DFT results

According to r²SCAN, Cd_{Pb} in intermetallic Pd6ZnPb [P4/mmm] (on 1 of 4 sublattice sites) has a lattice parameter a of 5.674 Å, a unit-cell parameter c of 3.896 Å, an average of the 12 shortest interatomic distances from the doping site of 2.829 Å and a change in cell volume per atom of -0.836 %.

At the PBE level, Fe_{Ni} in cobalt nickel silicide CoNiSi4 [P4/mmm] (on 1 of 4 sublattice sites) shows a lattice parameter a of 3.801 Å, a unit-cell parameter c of 5.379 Å, an average of the 8 shortest interatomic distances from the doping site of 2.309 Å and a change in cell volume per atom of -0.264 %.

At the PBEsol level, N_{O} in cuprite Cu2O (on 1 of 8 sublattice sites) shows a lattice parameter a of 4.225 Å, an average of the 4 shortest interatomic distances from the doping site of 1.792 Å and a change in cell volume per atom of -0.443 %.

At the r²SCAN level, the scandium indium aluminum nitride Sc2In3AlN6 [P3m1] shows a lattice parameter a of 3.196 Å and a unit-cell parameter c of 15.65 Å.

According to PBE+D3(BJ), Hf2ZrSe6 [P-3m1] has a lattice parameter a of 3.722 Å and a unit-cell parameter c of 18.20 Å.

At the PBEsol level, Sn substituting for Ga in wurtzite GaN [P63mc] (1 in 18) shows a lattice parameter a of 3.210 Å, a unit-cell parameter c of 5.243 Å, an average of the 4 shortest interatomic distances from the doping site of 2.086 Å and a change in cell volume per atom of 2.740 %.

At the LDA level, Nb_{Ta} (6-fold site) in tantalum vanadium nitride Ta2VN3 [P-6] (25% Nb-doped, under -2.25% (0001) epitaxial strain) shows a lattice parameter a of 4.943 Å, a unit-cell parameter c of 2.829 Å, an average of the 6 shortest interatomic distances from the doping site of 2.102 Å and a change in cell volume per atom of -0.116 %.

According to r²SCAN, Co_{Fe} in intermetallic BaFe2Al9 [P6/mmm] (on 1 of 4 sublattice sites) has a lattice parameter a of 7.921 Å, a unit-cell parameter c of 3.942 Å, an average of the 9 shortest interatomic distances from the doping site of 2.453 Å and a change in cell volume per atom of -0.380 %.

At the LDA level, Nb_{Zr} in ordered Zr0.5Ti0.5N [R-3m] (on 1 of 7 sublattice sites) shows a lattice parameter a of 3.070 Å, a unit-cell parameter c of 15.08 Å, an average of the 6 shortest interatomic distances from the doping site of 2.223 Å and a change in cell volume per atom of -0.871 %.

According to PBE+D3(BJ), Ga_{Sn} (site 1 of 2) in ordered Sn0.75Ge0.25Se2 [P-3m1] (on 1 of 9 sublattice sites) has a lattice parameter a of 3.794 Å, a unit-cell parameter c of 23.03 Å, an average of the 6 shortest interatomic distances from the doping site of 2.618 Å and a change in cell volume per atom of -2.523 %.

According to r2SCAN+rVV10, BN [P-6m2] has a lattice parameter a of 2.502 Å, a unit-cell parameter c of 6.449 Å, a theoretical density of 2.357 g/cm³, an average distance from each atom to its closest neighbor of 1.445 Å and an average layer spacing d_avg of 3.225 Å. When it is measured, a = 2.504, c = 6.674 Å (α-BN, graphite type). When BN (cubic (c-BN), F-43m) is measured, the density is 3.49 g/cm³.

At the PBE+D3(BJ) level, TaSe2 [P63/mmc] shows a lattice parameter a of 3.422 Å, a unit-cell parameter c of 12.67 Å, a theoretical density of 8.758 g/cm³, an average distance from each atom to its closest neighbor of 2.595 Å and an average layer spacing d_avg of 6.335 Å. Measurements on it find a = 3.437, c = 12.8 Å (powder XRD) and a density of 8.669 g/cm³ (2H).

According to PBE, L10 AuCu [P4/mmm] has a lattice parameter a of 2.901 Å, a unit-cell parameter c of 3.565 Å, a theoretical density of 14.42 g/cm³, an average distance from each atom to its closest neighbor of 2.718 Å and a shortest interatomic distance d_min of 2.718 Å. Measurements on AuCu (P4/mmm) find a = 2.8, c = 3.67 Å (diffraction). Measurements on AuCu (tetra-auricupride, P4/mmm) find a density of 15.03 g/cm³.

According to r²SCAN, Si2CGe [R3m] has a lattice parameter a of 3.534 Å and a unit-cell parameter c of 17.61 Å.

At the PBE level, the zirconium nitride Zr3N2 [R-3c] shows a lattice parameter a of 5.653 Å, a unit-cell parameter c of 15.73 Å, a theoretical density of 6.904 g/cm³, an average distance from each atom to its closest neighbor of 2.268 Å and a shortest interatomic distance d_min of 2.268 Å.

At the PBE+D3(BJ) level, SnSSe [P3m1] shows a lattice parameter a of 3.749 Å, a unit-cell parameter c of 17.69 Å, a theoretical density of 5.316 g/cm³, an average distance from each atom to its closest neighbor of 2.639 Å and an average layer spacing d_avg of 5.896 Å.

According to PBE, Fe_{Mn} in manganese telluride MnTe [P-3m1] (-3% biaxial strain in the (0001) plane, 1/18 doping) has a lattice parameter a of 3.964 Å, a unit-cell parameter c of 6.593 Å, an average of the 6 shortest interatomic distances from the doping site of 2.791 Å and a change in cell volume per atom of -0.567 %.

According to PBE, O_{P} (next to 1 Mg and 3 Sn) in magnesium tin phosphide MgSnP2 [P3m1] (on 1 of 18 sublattice sites) has a lattice parameter a of 4.155 Å, a unit-cell parameter c of 6.701 Å, an average of the 4 shortest interatomic distances from the doping site of 2.359 Å and a change in cell volume per atom of -2.562 %.

According to PBEsol, Pd substituting for Ni in CoNiAl2 [P2/m] (1 in 8) has a lattice parameter a of 4.174 Å, a unit-cell edge length b of 2.701 Å, a unit-cell parameter c of 4.684 Å, an average of the 12 shortest interatomic distances from the doping site of 2.640 Å and a change in cell volume per atom of 1.300 %.

At the r²SCAN level, Bi substituting for Te in Be4Te3Se [P-43m] (1 in 12) shows a lattice parameter a of 5.549 Å, an average of the 4 shortest interatomic distances from the doping site of 2.486 Å and a change in cell volume per atom of 0.321 %.

According to r²SCAN, vanadium at the silicon position (site 2 of 2) in ordered Hf0.5Zr0.5SiO4 [Cm] (12.5% V-doped) has a lattice parameter a of 12.20 Å, a unit-cell edge length b of 3.753 Å, a unit-cell parameter c of 6.470 Å, an average of the 6 shortest interatomic distances from the doping site of 1.943 Å and a change in cell volume per atom of 1.430 %.

At the PBEsol level, Ag_{Cu} in B2 CuPd (on 1 of 16 sublattice sites) shows a lattice parameter a of 2.976 Å, an average of the 8 shortest interatomic distances from the doping site of 2.650 Å and a change in cell volume per atom of 1.399 %.

According to PBEsol, the calcium gold nitride Ca2AuN [Cmcm] has a lattice parameter a of 3.487 Å, a unit-cell edge length b of 17.99 Å, a unit-cell parameter c of 4.878 Å, a theoretical density of 6.320 g/cm³, an average distance from each atom to its closest neighbor of 2.492 Å and a mean separation ⟨d⟩ between gold and its 13 closest neighbors of 3.250 Å. Measurements on Ca2AuN (Cmcm) find a = 3.581, b = 18.064, c = 4.919 Å (diffraction, on the paper's own axes).

According to rev-vdW-DF2, PtSSe [P3m1] has a lattice parameter a of 3.682 Å.

According to PBE+D3(BJ), As_{Te} (site 2 of 2) in ordered GaTe0.5Se0.5 [P3m1] (on 1 of 8 sublattice sites) has a lattice parameter a of 3.933 Å, a unit-cell parameter c of 15.88 Å, an average of the 3 shortest interatomic distances from the doping site of 2.445 Å and a change in cell volume per atom of -2.319 %.

At the rev-vdW-DF2 level, Hf_{Sc} in Ge2Sc2Te5 [P-3m1] (on 1 of 8 sublattice sites) shows a lattice parameter a of 4.151 Å, a unit-cell parameter c of 17.12 Å, an average of the 6 shortest interatomic distances from the doping site of 2.926 Å and a change in cell volume per atom of -0.484 %.

According to PBEsol, ordered Hf0.5Zr0.5N [P4/mmm] has a lattice parameter a of 3.200 Å, a unit-cell parameter c of 4.522 Å, a theoretical density of 10.68 g/cm³, an average distance from each atom to its closest neighbor of 2.261 Å and a shortest interatomic distance d_min of 2.261 Å.

According to PBE, Ag_{Pt} in MnP-type PtSi (12.5% Ag-doped) has a lattice parameter a of 5.696 Å, a unit-cell edge length b of 3.638 Å, a unit-cell parameter c of 6.025 Å, an average of the 10 shortest interatomic distances from the doping site of 2.731 Å and a change in cell volume per atom of 1.536 %.

According to PBEsol, Fe substituting for Ga (next to 4 P) in Ga3P2As [P3m1] (1 in 12) has a lattice parameter a of 3.873 Å, a unit-cell parameter c of 9.487 Å, an average of the 4 shortest interatomic distances from the doping site of 2.217 Å and a change in cell volume per atom of -1.762 %.

At the PBEsol level, wurtzite AlN [P63mc] shows a lattice parameter a of 3.121 Å and a unit-cell parameter c of 4.996 Å. Experiment gives it a = 3.11, c = 4.98 Å (wurtzite).

According to PBE+D3(BJ), MoSSe [C2/m] has a lattice parameter a of 25.50 Å, a unit-cell edge length b of 3.212 Å and a unit-cell parameter c of 5.551 Å.

At the rVV10 level, I_{Te} (site 3 of 4) in ordered W0.25Mo0.75Te2 [Pmm2] (on 1 of 16 sublattice sites) shows a lattice parameter a of 3.605 Å, a unit-cell edge length b of 14.21 Å, a unit-cell parameter c of 6.241 Å, an average of the 3 shortest interatomic distances from the doping site of 2.826 Å and a change in cell volume per atom of 0.132 %.